Simulation summary

formula  space group  case  theory  remark  result  measured
Co3Pu  R-3m, #166  -  GGA-PBEsol  doubtful  density of states within about 0.4 eV of the Fermi level 1.989 states/eV per atom; spin polarisation near the Fermi level 71.41 %; largest spin moment on one atom 4.520 μB  -
Ge3Nb3N4O6  Amm2  -  SevenNet-0 (machine-learned potential)  -  lowest optical phonon at the zone centre (negative if imaginary) 69.81 cm⁻¹  -
PtCo2CuRuAl5  Cm  -1.5% uniaxial strain along [010]  r²SCAN  -  calculated band gap 0.00 eV  -
PdPt2Si4  R-3m, #166  biaxially strained by -0.8% in the (0001) plane  PBEsol+DMFT  -  largest lasting moment of a d shell in the paramagnet 0.006 μB; largest instantaneous moment of a d shell 0.772 μB; mass enhancement of the quasiparticles 1.004  -
C10H10F6IN2P  C2/m, #12  biaxially strained by -1% in the (100) plane  rVV10  -  volume 11.7 Å³ per atom  unstrained C10H10F6IN2P (C2/m): volume 12.51 Å³/atom (240 K, diffraction)
As2PdSc  P4/nmm, #129  -  HSE06  -  density of states within about 0.2 eV of the Fermi level 0.549 states/eV per atom  -
Cl4GaLi  I-4, #82  -  GGA-PBEsol  -  calculated band gap 4.48 eV  -
B2 InPd  -  biaxially strained by +3.6% in the (110) plane  SCAN  doubtful  mean Fermi velocity 10.71 10⁵ m/s  -
BeCu2Te4Ti  I-4, #82  -  r²SCAN  -  energy of formation -0.36 eV per atom  -
Ge6SSe2Te3  C2/m, #12  external pressure of 1.5 GPa  PET-OMat-S (machine-learned potential)  -  volume 23.8 Å³ per atom  -
Cu4Pt3  R3m, #160  biaxially strained by +1% in the (0001) plane  HSE12s  -  calculated band gap 0.00 eV  -
Al8Cu2Ni3Rh3  P4/mmm, #123  -  GGA-PBEsol  without LO-TO splitting  top optical phonon 387 cm⁻¹  -
Pt8Rh  I4/mmm, #139  +0.75% uniaxial strain parallel to [001]  HSEsol  -  calculated band gap 0.00 eV  -
CoRh2Se4  C2/m, #12  [001]–[010] shear strain: +3.6%  GGA-PBEsol  -  density of states within about 0.2 eV of the Fermi level 0.694 states/eV per atom; spin polarisation near the Fermi level -16.50 %; largest spin moment on one atom 0.550 μB; energy relative to the unstrained cell 3.096 meV/atom; shear stress 1.601 GPa  -
Ni2AuAgSb4  P2/m  -  GGA-PBEsol  -  elastic Debye temperature 224.6 K  -
Ni2Al3  I4/mmm  +2.4% uniaxial strain along [100]  PET-OMat-S (machine-learned potential)  -  energy relative to the unstrained cell 0.729 meV/atom; uniaxial stress, positive in tension 0.747 GPa  -